Computed values

Task: estimate the DFT-r2SCAN result for tetragonal AgCs2Cl7 [I4/mmm] (uniaxial [001] strain of +0.8%).
Answer: mean atomic volume 31.4 A^3/atom

In experiments on unstrained W (Im-3m), the volume is 15.85 Å³/atom (diffraction).
Task: estimate the TM result for α-W (uniaxial [111] strain of -0.5%).
Answer: mean atomic volume 15.8 A^3/atom

Q: What does rigid-ion Morse (force field) give for MgZnO2 [P-6m2]?
A: The mean atomic volume is 11.0 A^3/atom.

Measurements on LiO (P63/mmc) at ambient pressure find a volume of 8.37 Å³/atom (diffraction).
Task: estimate the AM05 result for hexagonal LiO [P-62m] (under 3 GPa pressure).
Answer: mean atomic volume 8.1 A^3/atom

Q: What does PET-MAD-S 1.6+D3(BJ) (machine-learned potential) give for trigonal Ga4TeS3 [P3m1]?
A: The mean atomic volume is 23.4 A^3/atom.

Q: What does TM give for tetragonal CuMoCo [P4/nmm] (remark: doubtful: the cell isn't fully relaxed)?
A: The mean atomic volume is 12.5 A^3/atom.

Task: estimate the DFT-HSE06 result for rhombohedral Al3PtLa2 [R-3m] (under 1 GPa pressure).
Answer: mean atomic volume 21.0 A^3/atom

Q: What does DFT-HSE06 give for orthorhombic CdCa3O4 [Pmmm]?
A: The mean atomic volume is 13.6 A^3/atom.